* NaAlO2 (sodium aluminum dioxide) (No. 122), in the NaGaO2 lattice: PBEsol low-frequency dielectric constant 9.0
* In2GaAl3P6 (P31m): r²SCAN+D3(BJ)-ATM low-frequency dielectric constant 10.6
* SrBi2ZrO6 (R-3), on the lattice of CaBi2ZrO6: r2SCAN low-frequency dielectric constant 42.3
* MgCdZn4Se2Te4 (No. 21), strained +1.2% in shear between [100] and [010]: PBEsol (remark: doubtful) low-frequency dielectric constant 10.9
* Na2HgBr3Cl (Amm2): PBEsol low-frequency dielectric constant 7.7
* SrSb2SnO6 (No. 146): PBEsol low-frequency dielectric constant 9.5
* SrCoO6Br (No. 149): r2SCAN low-frequency dielectric constant 10.1
* Pb3SnO6 (No. 148), uniaxial ε_[11-20] = +2%, ε_⊥ = 0: PBEsol (remark: doubtful) low-frequency dielectric constant 48.0
* AgTaO3 (silver tantalate) (No. 12): r2SCAN low-frequency dielectric constant 16.2; vs lab value: AgTaO3 (R3c): static permittivity = 150 (powder, dielectric measurement at 1 MHz)
* Ba4MgTe5 (No. 166): r2SCAN low-frequency dielectric constant 16.7
* Ba2LaSbO6 (C2/m): r2SCAN low-frequency dielectric constant 21.9; vs lab value: Ba2LaSbO6 (R-3): static permittivity = 15.8 (polycrystal, resonant modes of a filled microwave cavity)
* Sr4SSe3 (P4/mmm): PBEsol low-frequency dielectric constant 11.8